Li$_6$CaPb$_2$O$_6$ (space group #148) / r2SCAN meta-GGA / net magnetic moment μ: 0.00 μ_B/atom
ZnAuPS$_4$ (space group #82), temperature: 300, doping: 19 / a relaxation time of 10 fs in r²SCAN with spin-orbit coupling / n-type PF_max (300 K, τ = 10 fs): 2.2 μW/(cm K²) / (S²σ)_max for hole doping (CRTA, τ = 10 fs, T = 300 K): 17.6 μW/(cm K²)
Rb$_2$Hg$_3$PbBi$_4$ (space group #99) / r²SCAN+rVV10 / net magnetic moment μ: 0.00 μ_B/atom
WTc$_4$ (space group #87) / r2SCAN meta-GGA / computed band-gap energy: 0.00 eV
β-Li2TiO3 (space group C2/c) / HSE06, of the electrons alone, at long wavelengths / birefringence Δn: 0.271 / index of refraction: 2.015
chalcopyrite zinc germanium phosphide (space group #122) / r2SCAN meta-GGA (remark: without LO-TO splitting) / maximum zone-center phonon frequency (no LO-TO splitting): 394 cm^-1 [measured: highest zone-centre phonon = 399 cm⁻¹ (optical phonon spectroscopy)]
CsMoO$_3$F (space group #8) / HSE06 hybrid DFT / computed minimum vertical gap between the valence and conduction bands: 4.73 eV
Cd$_4$P$_2$Se (space group #137), gap: HSE06, wavelength: 589, thickness: 500 / an independent-particle absorption spectrum (r²SCAN, shifted to HSE06's gap) / computed blueshift of the optical absorption onset from the electronic band gap: 0.10 eV / difference in optical absorption threshold between polarizations: 0.11 eV / absorption coefficient at 589 nm: 12.22 per μm / theoretical maximum solar cell efficiency for a film 500 nm thick: 20.8 %
2H-tungsten disulfide / r²SCAN+rVV10 / formation energy per atom: -0.92 eV atom⁻¹ [measured: formation enthalpy = -259.4 kJ/mol (thermochemical tables)]
tin antimonide (space group #164) / vdW-DF-cx / net magnetic moment μ: 0.00 μ_B/atom
CsHfIO$_6$ (space group #13) / r²SCAN, of the electrons alone, at long wavelengths / birefringence Δn: 0.050 / index of refraction: 1.928
Ca3Co(CN)3 (space group P63/m) / HSE06 hybrid DFT / computed band-gap energy: 1.68 eV
copper aluminum ditelluride (space group #115) / HSE06 hybrid DFT / volume: 27.6 Å³/atom
TiNbMo4 (space group P4/mmm) / DFT (PBEsol) / formation energy per atom: -0.13 eV atom⁻¹
NaOH·H2O (space group Cc) / DFT (PBEsol) / volume: 9.4 Å³/atom
Pt$_4$Sn$_3$Sb$_2$Se$_3$ (space group #146) / HSE06 hybrid DFT / computed band-gap energy: 0.43 eV